First-principles data

CsCl-type CoHf was studied in WC (remark: not the ground state), where its net magnetic moment equals 0.45 μB/atom. Within r²SCAN, MnCoNiZn (F-43m) is found to have a net magnetic moment of 1.21 μB/atom. Within TM, Zr2Co2Ag (Immm) (biaxially strained by +1.5% in the (001) plane, cell otherwise fixed) is found to have a net magnetic moment of 0.17 μB/atom. L12 Fe3Pt was studied in r²SCAN, where its net magnetic moment equals 2.33 μB/atom. Experimentally, it has a saturation moment per atom of 2.2 μB (Cu3Au (L1_2) type, ordered, extrapolated to 0 K, magnetization). NbMo2CrO6 (R3) (lattice fixed to that of VMo2CrO6) was studied in MS1 (remark: doubtful: the run may have ended in a false, metastable or unconverged electronic or spin state), where its net magnetic moment equals 0.00 μB/atom. L12 AuNi3 was studied in DFT-LDA, where its net magnetic moment equals 0.36 μB/atom. In experiments on Ni0.75Au0.25 (alloy, Fm-3m), the saturation moment per atom is 0.32 μB (quenched solid solution, from saturation magnetisation extrapolated to 0 K). Within GGA-PBEsol, Ca2DyO3 (P-3m1) is found to have a net magnetic moment of 0.75 μB/atom. TiFeCoSi (F-43m) (+1.5% biaxial strain parallel to (001)) was studied in MS-B86bl, where its net magnetic moment equals 0.25 μB/atom. When unstrained TiFeCoSi (F-43m) is measured, the saturation moment per atom is 0.3108 μB (magnetometry).